Simulation summary

1. open-framework Si (Si24) (space group Cmcm), +2.25% shear strain between [010] and [100]: GGA-PBEsol energy relative to the unstrained cell 1.592 meV/atom, shear stress 1.048 GPa
2. CsRbLaRuO6 (space group F-43m): SCAN+rVV10 volume 15.7 Å³/atom
3. TaNb3C2N2 (space group P3m1): MACE-MPA-0 (machine-learned potential) lowest optical phonon at the zone centre (negative if imaginary) 79.02 cm⁻¹
4. MnPd5 (space group Amm2): GGA-PBEsol density of states within about 0.2 eV of the Fermi level 1.326 states/eV per atom, spin polarisation near the Fermi level 12.31 %, largest spin moment on one atom 3.814 μB
5. Ti5Ta (space group P-62m), -1.2% uniaxial strain along [0001]: r²SCAN density of states within about 0.2 eV of the Fermi level 1.329 states/eV per atom, energy relative to the unstrained cell 1.285 meV/atom, uniaxial stress, positive in tension -2.134 GPa
6. FeIr2Al4 (space group P4/mmm): r²SCAN density 9.141 g/cm³, mean distance to the nearest neighbour 2.503 Å, lattice constant a 5.836 Å, lattice constant c 5.848 Å
7. FePt3 (space group I4/mmm): r2SCAN+rVV10 volume 14.5 Å³/atom; vs measured: FePt3 (Pm-3m): volume 14.42 Å³/atom (diffraction)
8. YZr2Rh4Zn (space group R-3m), on the lattice of ScZr2Rh4Zn: TM calculated band gap 0.00 eV
9. Pb3MgS4 (space group P4/mmm): HSE calculated smallest direct gap 0.826 eV
10. C26H10N4Se4 (space group P-1): HSE06+D3(BJ) (remark: doubtful) mean electron effective mass 1.52 m_e
11. α-B2O3 (space group P3121), +3% uniaxial strain along [0001], other dimensions held: GLLB-SC calculated band gap 10.88 eV; vs measured: unstrained B2O3 (α, hexagonal, P3121): band gap 9.0 eV
12. CuIn3Sb2Se2 (space group P-4m2): PET-OMAD-S (machine-learned potential) lowest optical phonon at the zone centre (negative if imaginary) 31.29 cm⁻¹
13. AuAg2Sn4 (space group C2/m), -1.5% biaxial strain in the (001) plane: HSE calculated band gap 0.00 eV
14. Bi2CN2O2 (space group P63/mmc): GGA-PBEsol calculated smallest direct gap 2.213 eV
15. SnGe11Si2 (space group R3m): r²SCAN lattice constant a 4.032 Å, lattice constant c 69.26 Å, density 4.975 g/cm³, mean distance to the nearest neighbour 2.449 Å
16. TiCdMg2 (space group P4/mmm): PET-MAD-S 1.6 (machine-learned potential) elastic constant C44 48.61 GPa, Poisson's ratio (Hill average) 0.295
17. C6H7NTe3 (space group P21/m): r2SCAN+D3(BJ) calculated band gap 0.28 eV
18. AgAuCl4 (space group C2/m), +3% uniaxial strain along [001]: evGW0@r2SCAN calculated band gap 3.13 eV
19. C12H12N2Se2 (space group P-1), at 3 GPa: HSE06+D3 lattice constant a 6.408 Å, lattice constant b 6.974 Å, lattice constant c 7.126 Å, density 2.197 g/cm³, mean distance to the nearest neighbour 1.197 Å
20. TaC (space group Cmcm): GGA-PBEsol volume 12.0 Å³/atom; vs measured: TaC (Fm-3m): volume 11.04 Å³/atom (diffraction)
21. C7H8Cl2O4 (space group C2), at 8 GPa: HSE06+D3 lattice constant a 13.30 Å, lattice constant b 8.247 Å, lattice constant c 8.907 Å, density 2.098 g/cm³, mean distance to the nearest neighbour 1.210 Å, shortest distance from Cl to its first shell of neighbours 1.719 Å; vs measured: C7H8Cl2O4 (C2): a = 14.253, b = 8.979, c = 9.711 Å (single crystal, 100 K, single-crystal X-ray diffraction, on the paper's own axes)
22. V4Al23 (space group P63/mmc): r²SCAN lattice constant a 7.623 Å, lattice constant c 16.91 Å, density 3.216 g/cm³, mean distance to the nearest neighbour 2.648 Å; vs measured: a = 7.693, c = 17.04 Å, density 3.134 g/cm³ (X-ray)
23. VSn2O6 (space group P42/mnm): PET-OMat-S (machine-learned potential) (remark: not the ground state) shear modulus (Hill average) 88.52 GPa, Young's modulus (Hill average) 229.5 GPa, elastic constant C11 231.0 GPa, elastic constant C12 162.3 GPa, elastic constant C13 138.0 GPa, elastic constant C33 371.6 GPa
24. ScHfIrCo (space group F-43m): r²SCAN net magnetic moment 0.26 μB/atom
25. Ge2S3H2 (space group R-3), -0.75% biaxial strain in the (0001) plane: SevenNet-l3i5+D3(BJ) (machine-learned potential) (remark: doubtful: it relaxed to a cell whose proportions differ from the given one's by over 8%) energy relative to the unstrained cell 0.156 meV/atom, mean in-plane stress, positive in tension -0.166 GPa
26. Lu3InO6 (space group R-3): mBJ calculated smallest direct gap 5.320 eV
27. C12H4Br4O2 (space group P21/c), at 6 GPa: r2SCAN+D3(BJ) lowest optical phonon at the zone centre (negative if imaginary) 52.15 cm⁻¹
28. Tm3PbB (space group Pm-3m): r²SCAN net magnetic moment 1.10 μB/atom
29. Mn3FeCo4 (space group Pmmm): GGA-PBEsol density of states within about 0.2 eV of the Fermi level 0.814 states/eV per atom, spin polarisation near the Fermi level 71.13 %, largest spin moment on one atom 2.787 μB
30. RuIr6Ni (space group P4/mmm): r²SCAN bulk modulus 351 GPa
31. Cu2SO3 (space group P21/c), -1.6% biaxial strain in the (010) plane: HSE calculated smallest direct gap 3.313 eV, median energy of the optical transitions 8.345 eV
32. Ni3Sb2 (space group Ibam), -1% biaxial strain in the (001) plane: r²SCAN volume 15.5 Å³/atom